LaHo$_3$N$_4$ in Pm$\bar{3}$m was studied in HSE06+D3(BJ), where its maximum local spin moment equals 3.982 Bohr magnetons.
HfWSe$_8$ in P422 was studied in PBE (remark: without LO-TO splitting), where its highest-frequency Γ mode without LO–TO splitting equals 213 cm^-1.
As measured, Cd3Se3O10 (P21) has a band gap of 4.39 eV (298 K, UV-vis diffuse reflectance). Cd$_3$Se$_3$O$_{10}$ in P2$_1$ was studied in PBE, where its computed E$_g$ equals 3.23 eV.
Within rSCAN, a two-dimensional structure of germanium(II) sulfide (GeS) (remark: doubtful: it relaxed to a cell whose proportions differ from the given one's by over 8%) is found to have an ionization potential (IP) of 5.38 eV.
ordered CoGe$_{0.4}$Si$_{0.6}$ in P4/mmm was studied in r²SCAN (remark: doubtful), where its formation enthalpy equals -0.16 eV/atom.
Within AM05, PbSnTe$_2$ in R$\bar{3}$m is found to have a computed E$_g$ of 0.26 eV.
PbSbS2Br in C2/m was studied in PBEsol (remark: doubtful), where its mean electronic dielectric constant ε$_∞$ equals 10.55 and its orientationally averaged refractive index in the long-wavelength limit equals 3.248.
MoRu in P-6m2 was studied in PET-OMat-S (machine-learned potential), where its formation enthalpy equals 0.07 eV/atom.
A two-dimensional structure of SnHgTeSe (-1.5% in-plane uniaxial strain perpendicular to the shortest lattice vector) was studied in LDA (remark: doubtful), where its workfunction equals 4.93 eV.
Within WC, ruthenium oxide (RuO$_2$) in I4$_1$/amd is found to have a density of states within about 0.2 eV of the Fermi energy of 0.677 states/eV per atom.
Within GLLB-SC, CsRbSiBrI$_5$ in Imm2 (biaxially strained by +1.6% in the (001) plane) (remark: doubtful) is found to have a directionally averaged hole effective mass (harmonic mean) of 0.971 m0.
Within LAK, CaZrMoO$_6$ in P312 (remark: doubtful) is found to have a directionally averaged hole effective mass (harmonic mean) of 3.795 m0.
Eu2Mn5Al12 in R-3m was studied in PBE+U, where its a-axis lattice constant equals 9.154 Å and its c lattice constant equals 13.18 Å.
Within r²SCAN+D4, NaTlSe$_2$ in I$\bar{4}$m2 is found to have a density of states within about 0.2 eV of the Fermi energy of 0.364 states/eV per atom.
Within PBE, 10H-ZnS in P63mc (+1% biaxial strain in the (10-10) plane) is found to have a strain energy of 1.602 meV atom⁻¹ and an average in-plane stress (tensile positive) of 1.271 GPa.
Within PBEsol, MnCoNi$_2$ in Pmmm (-1.6% uniaxial deformation along [100]) is found to have a mean atomic volume of 10.6 Å³/atom.
LuTiSeO$_6$ in P312 (pressure: 12 GPa) was studied in PBE (remark: doubtful: the average over energy may be far from the value at the Fermi level itself, and can even change the other way), where its density of states within about 0.2 eV of the Fermi energy equals 0.462 states/eV per atom.
Within PET-OMat-S (machine-learned potential), GeSi2C2Sn in P3m1 (+2.25% biaxial strain in the (0001) plane, other dimensions held) is found to have a strain energy of 11.84 meV atom⁻¹ and an average in-plane stress (tensile positive) of 5.099 GPa.
Li$_3$Cd in Fm$\bar{3}$m was studied in PBEsol (remark: doubtful), where its average nearest-neighbor distance equals 2.843 Å, its a-axis lattice constant equals 6.565 Å and its mean bond length between the Cd site and its 8 nearest neighbours equals 2.843 Å.
Within PBEsol, RuFe2Pd in P4/mmm (-0.75% biaxial strain in the (100) plane) (remark: not the ground state) is found to have a c lattice constant of 5.840 Å, a crystallographic density D$_x$ of 10.22 g/cc, an average nearest-neighbor distance of 2.543 Å, a smallest first-neighbour distance of iron of 2.522 Å, a maximum first-shell bond length around iron of 3.071 Å and a strain perpendicular to the (100) plane of 1.289 %.
Within MACE-MPA-0 (machine-learned potential), AuNiZn$_2$ in Fm$\bar{3}$m is found to have a mean atomic volume of 14.2 Å³/atom.
In the lab, GaN (P63mc) shows a volume of 11.52 Å³/atom (diffraction). Within PBE+D3(BJ)-ATM, wurtzite GaN in P63mc is found to have a mean atomic volume of 11.6 Å³/atom.
Within WC, cubic perovskite BaFeO$_3$ (FM) is found to have a computed E$_g$ of 0.00 eV.
ordered SnZr$_{0.5}$Ti$_{0.5}$O$_3$ in P4mm was studied in LDA+U (remark: doubtful: it relaxed to a cell whose proportions differ from the given one's by over 8%), where its mean atomic volume equals 13.0 Å³/atom.